First-principles data

Within r2SCAN+rVV10, Bi$_5$O$_7$Br (Cmce) is found to have a V/N of 19 Å³ per atom. Experimentally, it has a volume of 18.86 Å³/atom (293 K, diffraction).

Within r2SCAN meta-GGA, a random alloy of Lu0.5Gd0.5TaO4 (P2/c) is found to have a V/N of 12 Å³ per atom.

In$_3$TeBr$_7$ (Cm) was studied in r2SCAN+rVV10, where its V/N equals 31 Å³ per atom.

A disordered solid solution of CoFeB (I4/mcm) was studied in r2SCAN meta-GGA, where its V/N equals 9 Å³ per atom.

Within r2SCAN meta-GGA, a disordered solid solution of Ge$_{0.973}$C$_{0.027}$ (Fd$\bar{3}$m) is found to have a V/N of 22 Å³ per atom.

Within r2SCAN meta-GGA, RuAl$_6$ (Cmcm) is found to have a V/N of 16 Å³ per atom.

Within r2SCAN meta-GGA, a random alloy of SrZr0.375Sn0.625O3 (Pnma) is found to have a V/N of 14 Å³ per atom.

alumotantite (AlTaO$_4$) was studied in r2SCAN meta-GGA, where its V/N equals 10 Å³ per atom. Experiment gives it a volume of 10.06 Å³/atom (diffraction).

A random alloy of BaAl2GeSi (I4/mmm) was studied in r2SCAN meta-GGA, where its V/N equals 23 Å³ per atom.

LiNbO3-type MgTiO$_3$ (R3c) was studied in r2SCAN meta-GGA, where its V/N equals 10 Å³ per atom. As measured, MgTiO3 (R-3) has a volume of 10.25 Å³/atom (diffraction).

A disordered solid solution of BaZr$_{0.5}$Bi$_{0.5}$O$_3$ (Pm$\bar{3}$m) was studied in r2SCAN meta-GGA, where its V/N equals 16 Å³ per atom.

A random alloy of CdSe0.977O0.023 (P63mc) was studied in r2SCAN+rVV10, where its V/N equals 28 Å³ per atom.

Within r2SCAN meta-GGA, ZnNi$_4$O$_8$ (R$\bar{3}$m) is found to have a V/N of 10 Å³ per atom.

Within r2SCAN+rVV10, orthorhombic PdS$_2$ is found to have a V/N of 19 Å³ per atom. Experimentally, it has a volume of 18.99 Å³/atom (diffraction).

AgZn$_2$AlS$_4$ (I$\bar{4}$2m) was studied in r2SCAN meta-GGA, where its V/N equals 20 Å³ per atom.

Within r2SCAN+U, a random alloy of Fe0.75Al0.25BO3 (R-3c) is found to have a V/N of 9 Å³ per atom.

Ti$_5$Si$_2$C$_3$ (R$\bar{3}$m) was studied in r2SCAN meta-GGA, where its V/N equals 12 Å³ per atom.

Within r2SCAN+rVV10, Fe$_3$GeTe$_2$ (P6$_3$/mmc) is found to have a V/N of 19 Å³ per atom.

A disordered solid solution of CuAl$_{0.9}$Sc$_{0.1}$O$_2$ (R$\bar{3}$m) was studied in r2SCAN meta-GGA, where its V/N equals 10 Å³ per atom.

A disordered solid solution of CdZnS (Cd fraction 0.896) (P6$_3$mc) was studied in r2SCAN+rVV10, where its V/N equals 24 Å³ per atom.

A disordered solid solution of NiAlGa (Ga fraction 0.267) (Pm$\bar{3}$m) was studied in r2SCAN meta-GGA, where its V/N equals 12 Å³ per atom.

A disordered solid solution of Zr$_2$NiPAs (P6$_3$/mmc) was studied in r2SCAN meta-GGA, where its V/N equals 17 Å³ per atom.

Within r2SCAN+rVV10, Ba$_2$YInTe$_5$ (Cmc2$_1$) is found to have a V/N of 36 Å³ per atom. In experiments on Ba2YInTe5 (Cmc21), the volume is 35.49 Å³/atom (153 K, diffraction).

Within r2SCAN+rVV10, a disordered solid solution of In$_{0.5}$Ca$_{0.5}$Te (Fm$\bar{3}$m) is found to have a V/N of 31 Å³ per atom.